DFT results

Within MACE-MPA-0 (machine-learned potential), ScAl3O6 [R3, no. 146] is found to have an average volume per atom of 9 Å3/atom.

CdPtSe2 [P-3m1, no. 164] was studied in DFT-PBE, where its average volume per atom equals 26 Å3/atom.

Within rVV10, ZrHf2SSe5 [P3m1] (+1% uniaxial strain along [0001]) is found to have an average volume per atom of 26 Å3/atom.

Within PET-MAD-S 1.6 (machine-learned potential), Li2VNbO6 [R3] is found to have an average volume per atom of 10 Å3/atom.

Within PET-OMAD-S (machine-learned potential), Ge3SSeTe [Cm] (+0.8% uniaxial strain along [001]) is found to have an average volume per atom of 23 Å3/atom.

Experimentally, GeO2 (P3221) has a volume of 13.54 Å³/atom (298 K, diffraction). alpha-quartz GeO2 was studied in MACE-MPA-0 (machine-learned potential), where its average volume per atom equals 14 Å3/atom.

Within DFT-r2SCAN, MgAl3B8 [C2/m, no. 12] is found to have an average volume per atom of 9 Å3/atom.

CoAu4 [P-1, no. 2] was studied in DFT-PBEsol, where its average volume per atom equals 16 Å3/atom.

As measured, CuSnF6 (R-3) has a volume of 13.12 Å³/atom (diffraction). CuSnF6 [R-3, no. 148] was studied in PET-OMat-S (machine-learned potential), where its average volume per atom equals 14 Å3/atom.

Measurements on GaTe (C2/m) find a volume of 29.94 Å³/atom (diffraction). rock-salt GaTe was studied in DFT (LDA), where its average volume per atom equals 24 Å3/atom.

Within DFT-PBEsol, ordered Ga0.25Al0.75Te [I-42m, no. 121] is found to have an average volume per atom of 26 Å3/atom.

Cs2TiPAs [Immm, no. 71] was studied in DFT-PBE, where its average volume per atom equals 51 Å3/atom.

Mo5RuAl2 [P-4m2, no. 115] ((110)-plane biaxial strain: +1.6%) was studied in DFT-PBEsol, where its average volume per atom equals 15 Å3/atom.

Experimentally, Pd (Fm-3m) has a volume of 14.71 Å³/atom (diffraction). Within PW91, hcp Pd [P63/mmc] (started as hcp) is found to have an average volume per atom of 15 Å3/atom.

Measurements on unstrained MoN (P63mc) find a volume of 10.01 Å³/atom (diffraction). Within DFT-PBEsol, MoN [P6_3/mmc, no. 194] ((0001)-plane biaxial strain: -2%) is found to have an average volume per atom of 10 Å3/atom.

Mg2ZrO4 [Imma, no. 74] (uniaxial strain ∥ [010]: +2%) was studied in DFT-PBEsol, where its average volume per atom equals 12 Å3/atom.